Computed values

| Crystal | Space group | Case | Method | Remark | Result | measured |
|---|---|---|---|---|---|---|
| Mg2AgGaTe4 | I-42m | - | r2SCAN+SOC | - | harmonic mean of the directional hole effective masses 0.312 m_0 | - |
| SrCr2C2 | I4/mmm | +1% biaxial strain in the (001) plane | N12 | - | magnetic moment per atom 0.00 Bohr magnetons per atom | - |
| orthorhombic HfTi2Fe3Al6 | Imm2, no. 44 | - | PBEsol+DMFT | - | theoretical band gap Eg 0.37 eV | - |
| orthorhombic Pd2Cd5Cu | Cmmm, no. 65 | at the lattice parameters of Pd2Cd5Au | PET-OMat-S (machine-learned potential) | doubtful: it relaxed to a cell whose proportions differ from the given one's by over 8% | minimum optical phonon frequency ω_min at the Γ point (imaginary modes negative) 15.18 cm⁻¹ | - |
| tetragonal ZnCN2 | I-42d, no. 122 | uniaxial [110] strain of -1.5% | rev-vdW-DF2 | - | total energy per atom referenced to zero strain 0.638 meV atom⁻¹; uniaxial stress (tension positive) -0.837 GPa | - |
| monoclinic SrGeP2O8 | C2/m, no. 12 | uniaxial [010] strain of +0.5% | DFT-r2SCAN | - | atomic volume 12.2 Å³/atom | unstrained SrGeP2O8 (C2/c): volume 12.17 Å³/atom (293 K, diffraction) |
| La4RuCu | Cmmm | on the lattice of La4RuIr | DFT-PBEsol | - | mean density of states in a window of roughly ±0.2 eV centred on EF 1.206 states/eV per atom; Drude plasma energy ħω_p averaged over directions 2.906 eV; product of resistivity and electron mean free path, averaged over directions 17.91 10⁻¹⁶ Ω m² | - |
| tetragonal AsGaO2S | P4mm, no. 99 | - | DFT-r2SCAN | - | harmonic mean of the directional hole effective masses 0.568 m_0 | - |
| rhombohedral AuIn2Pd2Sb | R-3m, no. 166 | - | DFT-PBEsol | - | atomic volume 20.0 Å³/atom | - |
| rhombohedral InSbO3 | R3m, no. 160 | - | SevenNet-0 (machine-learned potential) | - | atomic volume 16.5 Å³/atom | - |
| NbVAu2 | P4/mmm | +1.5% biaxial strain in the (110) plane, other dimensions held | PET-OMat-S (machine-learned potential) | without LO-TO splitting | maximum zone-center phonon frequency (no LO-TO splitting) 171 cm⁻¹ | - |
| tetragonal BaGaAlTe4 | P4/nbm, no. 125 | - | DFT-HSE06 | - | theoretical Eg^dir 1.791 eV | - |
| orthorhombic Mo3Ru | Immm, no. 71 | - | PET-OMAD-S (machine-learned potential) | - | atomic volume 14.9 Å³/atom | - |
| tetragonal AgHg2BTe4 | I-4, no. 82 | - | DFT-HSE06 | - | theoretical band gap Eg 0.55 eV | - |
| Mg2LiTlSe4 | Cm | - | DFT-PBEsol | - | heat of formation -0.89 eV atom⁻¹ | - |
| tetragonal Na2Mg2AsBi | P4mm, no. 99 | - | DFT (LDA) | - | atomic volume 24.5 Å³/atom | - |
| LaCuSn | F-43m | - | OFR2 | - | mean density of states in a window of roughly ±0.2 eV centred on EF 0.092 states/eV per atom | - |
| Ti4CuZn | P4/mmm | - | DFT-r2SCAN | - | heat of formation -0.16 eV atom⁻¹ | - |
| trigonal CaCu2AgZn2 | P-3m1, no. 164 | - | DFT-HSE06 | - | theoretical band gap Eg 0.00 eV | - |
| rhombohedral HgCd4Se2Te3 | R3m, no. 160 | - | DFT-HSE06 | - | conduction-band effective mass 0.08 m_0 | - |
| monoclinic Na2AcYS4 | P2/m, no. 10 | at 6 GPa | DFT-HSE06 | without LO-TO splitting | maximum zone-center phonon frequency (no LO-TO splitting) 302 cm⁻¹ | - |
| Ga5P2As3 | I-4m2 | - | PET-OMat-S (machine-learned potential) | - | minimum optical phonon frequency ω_min at the Γ point (imaginary modes negative) 60.44 cm⁻¹; directionally averaged lattice thermal conductivity κL at 300 K 23.30 W/m-K; κph(300 K) perpendicular to the c axis 26.95 W/m-K; mean phonon thermal conductivity κph at 300 K, excluding phonon-isotope scattering 23.73 W/m-K | - |
| Fe4Ir | I4/m | +3% uniaxial strain along [110] | DFT-HSE06 | - | theoretical band gap Eg 0.00 eV | - |
| orthorhombic K4SiGeAs4 | I222, no. 23 | - | DFT-PBEsol | doubtful | static dielectric constant 11.8 | - |
| tetragonal IrNi2ZnB | P4/mmm, no. 123 | - | optB86b-vdW | - | mean density of states in a window of roughly ±0.2 eV centred on EF 0.255 states/eV per atom | - |
| orthorhombic Ti2Rh2Co3Ni | Fmmm, no. 69 | uniaxial [001] strain of +1.2% | DFT-r2SCAN | - | longest Co–neighbour distance in the first coordination sphere 2.607 angstrom; ⟨ε⊥⟩ -0.380 % | - |
| BaSrF2 | R-3m | -1.5% biaxial strain in the (0001) plane | DFT-r2SCAN | - | atomic volume 27.9 Å³/atom | - |
| cubic Mg3PCl3 | Pm-3m, no. 221 | - | BEEF-vdW | - | bulk modulus K 52 GPa | - |
| monoclinic W2Nb2S4TeSe3 | Pm, no. 6 | - | rVV10 | - | mean density of states in a window of roughly ±0.4 eV centred on EF 0.412 states/eV per atom; arithmetic mean of the Voigt and Reuss shear moduli 24.82 GPa; Young's modulus (Voigt–Reuss–Hill average) 63.34 GPa; max. Γ phonon freq. (computed cell) 386.5 cm⁻¹; polycrystalline Poisson's ratio ν (Hill average) 0.276 | - |
| PtSSe | C2/m | +2.4% biaxial strain in the (100) plane, other dimensions held | r2SCAN+D3(BJ) | - | minimum optical phonon frequency ω_min at the Γ point (imaginary modes negative) 98.26 cm⁻¹ | - |
| monoclinic Ag3SbTe4 | C2/m, no. 12 | - | DFT-HSE06 | - | heat of formation -0.07 eV atom⁻¹ | - |
| tetragonal ZrTi3Ag2Cu2 | I4mm, no. 107 | - | PET-OMat-S (machine-learned potential) | - | atomic volume 16.6 Å³/atom | - |